Simulation summary

Sn2S2SeTe [P3m1], under uniaxial strain of +1% in the [1-100] direction by DFT-LDA → density of states N(E) averaged over approximately EF ± 0.2 eV 0.231 states/eV per atom
Ta4GeSn3 [Cmmm] by DFT (PBEsol) → softest optical mode frequency at q = 0 (negative if unstable) -71.62 cm-1
InAuNiSn [P3m1] by r2SCAN meta-GGA → ab-plane ρ × λ 7.761 10⁻¹⁶ Ω m², ρ0λ along c 15.80 10⁻¹⁶ Ω m²
ordered Al0.5In0.5N [P-4m2], under uniaxial strain of +3% in the [100] direction by SOGGA11 → elastic strain energy 6.750 meV atom⁻¹, tension-positive uniaxial stress 5.539 GPa
hafnium germanate [Pmn21] by DFT (PBEsol) → bulk modulus B0 224 GPa [lab value: HfGeO4 (I41/a): bulk modulus = 242 GPa (high-pressure angle-dispersive powder X-ray diffraction)]
LiCaRuGa3 [R3m], +1.5% biaxial strain in the (0001) plane, other dimensions held by DFT (PBEsol) → density of states N(E) averaged over approximately EF ± 0.2 eV 0.636 states/eV per atom, avg. in-plane stress (+ = tension) 2.517 GPa
Ir5Re [Cmmm], +3% equibiaxial strain in (001), other strain components zero by HSE06 hybrid DFT (remark: without LO-TO splitting) → highest-frequency Γ mode without LO–TO splitting 194 cm-1
CdThNAs [R-3m], under uniaxial strain of +0.75% in the [11-20] direction by revPBE0+SOC → theoretical bandgap energy 1.60 eV
HfSnPtSe6 [P312] by vdW-DF-cx → harmonic mean of the directional hole effective masses 0.412 m_0
PdCoGe4 [R-3m] by r2SCAN+rVV10 → density of states N(E) averaged over approximately EF ± 0.2 eV 0.310 states/eV per atom
Zn5Ge [C2/m], on the lattice of Pd5Ge by PET-OMat-S (machine-learned potential) (remark: without LO-TO splitting) → highest-frequency Γ mode without LO–TO splitting 185 cm-1
Zr2As [I4/mmm], under uniaxial strain of -2% in the [001] direction by r2SCAN meta-GGA → average lateral strain 0.520 %
Mn2Mg2SeTe3 [P-4m2], lattice fixed to that of Mg2Zn2SeTe3 by HSE06 hybrid DFT → mean nearest-neighbour distance 2.662 angstrom, average distance from the Mn site to its 4 nearest neighbors 2.636 angstrom
BeMgAsH [P3m1], lattice fixed to that of MgBePH by DFT (PBEsol) → theoretical bandgap energy 0.00 eV
Zn6ZrLu [P-6m2] by r2SCAN meta-GGA → cell volume per atom 16.5 A^3/atom
Ga2Au2ScCa [P-3m1] by HSE06 hybrid DFT → E_f -0.78 eV atom⁻¹